1. MgAs2P2 (P21/c): PBEsol ΔE_f -0.23 eV per atom
2. In₂ScYN₄ (P2/m, No. 10): PET-OMAD-S (machine-learned potential) bulk elastic modulus 176 GPa
3. Ti₃BC₃ (P4/mmm, No. 123): BLYP average DOS within approximately ±0.2 eV of the Fermi level 0.300 states/eV per atom
4. antifluorite K₂Te, +3% uniaxial strain along [001]: PBEsol theoretical minimum direct band gap 2.164 eV
5. Na₂Te (Fm3̄m, No. 225): PBEsol volume 31.8 Å^3/atom; vs experimental value: volume = 32.60 Å³/atom (diffraction)
6. ZnAg₂GeS₂Se₂ (Fmm2, No. 42): HSE06 theoretical minimum direct band gap 1.109 eV
7. MnS₂ (R3̄m, No. 166): LDA (VWN) average DOS within approximately ±0.2 eV of the Fermi level 0.462 states/eV per atom, average v_F 1.969 10⁵ m/s, electron spin polarization in an energy window around E_F -11.86 %, maximum spin magnetic moment on a single atom 2.763 μB; vs experimental value: MnS2 (pyrite, Pa-3): ordered moment = 5 μB (for Mn)
8. RuTi₂Ta₂ (I4/mmm, No. 139): r2SCAN (remark: without LO-TO splitting) highest phonon wavenumber at q = 0 (without LO–TO splitting) 273 cm^-1
9. KCuS (Cmcm): PET-MAD-S 1.6 (machine-learned potential) volume 21.5 Å^3/atom
10. Bi₄O₇ (P1̄, No. 2), +2% biaxial strain in the (001) plane: GW (G0W0@r2SCAN) theoretical minimum direct band gap 2.596 eV; vs experimental value: unstrained Bi4O7 (P-1): band gap = 1.82 eV (powder, UV-vis diffuse reflectance)
11. BaSr2Ca3As6 (R32): LDA ΔE_f -1.13 eV per atom
12. AuNa₂Cl (Fm3̄m, No. 225): PET-OMat-S (machine-learned potential) volume 23.7 Å^3/atom
13. WCoP (P-62m): TPSS (remark: doubtful: it includes the strain energy of another functional's geometry) ΔE_f -0.46 eV per atom
14. Si2I (R-3m): LDA theoretical minimum direct band gap 0.747 eV
15. ordered Ga₀.₂₅Al₀.₇₅As₀.₇₅Sb₀.₂₅ (Amm2, No. 38): LDA (remark: doubtful: the gap is so narrow that the bands may be inverted) electron band mass 0.06 m₀
16. Cs₂AsBr₅ (I4mm, No. 107): SCAN+rVV10 hole effective mass (harmonic mean over directions) 1.781 m₀
17. Cu₂O (Pn3̄m, No. 224): r2SCAN volume 12.8 Å^3/atom; vs experimental value: volume = 12.96 Å³/atom (diffraction)
18. ordered Hg₀.₂Zn₀.₈S₀.₂Te₀.₈ (R3m, No. 160): HSE06 volume 28.3 Å^3/atom
19. In4N2PAs (Pmm2): TASK theoretical electronic band gap 0.00 eV
20. Ga₂B₃As₃Sb₂ (Imm2, No. 44): r2SCAN average DOS within approximately ±0.2 eV of the Fermi level 0.042 states/eV per atom
21. ordered Ta₀.₅Nb₀.₅ (P2₁/m, No. 11): PET-OMat-S (machine-learned potential) G_H 21.97 GPa, VRH-averaged elastic modulus E 63.25 GPa, Poisson's ratio (Voigt–Reuss–Hill average) 0.440, aggregate compressional wave velocity V_P 4.058 km s⁻¹, transverse elastic wave velocity in the polycrystal 1.330 km s⁻¹, Debye temperature derived from elastic moduli 171.0 K; vs experimental value: Ta0.5Nb0.5 (alloy, Im-3m): Debye temperature = 261 K
22. GaCd₂Pd (Fmmm, No. 69): PBEsol average DOS within approximately ±0.4 eV of the Fermi level 0.324 states/eV per atom, maximum zone-centre vibrational frequency of the computational cell 192.3 cm^-1
23. MoW3Te8 (P-6m2): r2SCAN+rVV10 lattice constant a 7.073 Å, lattice parameter c 7.837 Å, theoretical density 8.159 g cm⁻³, average nearest-neighbor distance 2.721 Å
24. Ca₄PAsBr₂ (P2/m, No. 10): HSE06 theoretical electronic band gap 2.22 eV
25. Zn₂Cd₂LaBa (P3̄m1, No. 164): HSE06 lowest zone-centre optic mode frequency (negative when imaginary) 47.04 cm^-1
26. AgHS (Aem2), +1.5% biaxial strain in the (100) plane: LDA (remark: doubtful: it relaxed to a cell whose proportions differ from the given one's by over 8%) volume 16.7 Å^3/atom
27. ThTlInF6 (P-6), +1.5% biaxial strain in the (0001) plane: DD-PBE0 theoretical electronic band gap 4.40 eV
28. ordered Cd₀.₄Hg₀.₆S₀.₆Se₀.₄ (Imm2, No. 44), -2.4% biaxial strain in the (001) plane: HSE12s volume 26.6 Å^3/atom
29. SnCuNiMg (F4̄3m, No. 216): r2SCAN+rVV10 average DOS within approximately ±0.2 eV of the Fermi level 0.281 states/eV per atom, average v_F 9.245 10⁵ m/s, Drude plasma energy ħω_p averaged over directions 6.543 eV, ⟨ρλ⟩ (orientational average) 10.79 10⁻¹⁶ Ω m²
30. InGa5B2P8 (R3m): r2SCAN lowest zone-centre optic mode frequency (negative when imaginary) 41.59 cm^-1
31. TaBiO₄ (Pnc2, No. 30): r2SCAN+D3(BJ)-ATM mean clamped-ion dielectric constant 5.482, orientationally averaged refractive index in the long-wavelength limit 2.341
32. ordered Sn₁.₅Ge₀.₅C (Imm2, No. 44): MACE-MPA-0 (machine-learned potential) G_H 34.89 GPa, VRH-averaged elastic modulus E 92.91 GPa, Poisson's ratio (Voigt–Reuss–Hill average) 0.332, estimated Vickers hardness (empirical correlation) 5.268 GPa, aggregate compressional wave velocity V_P 4.704 km s⁻¹, transverse elastic wave velocity in the polycrystal 2.361 km s⁻¹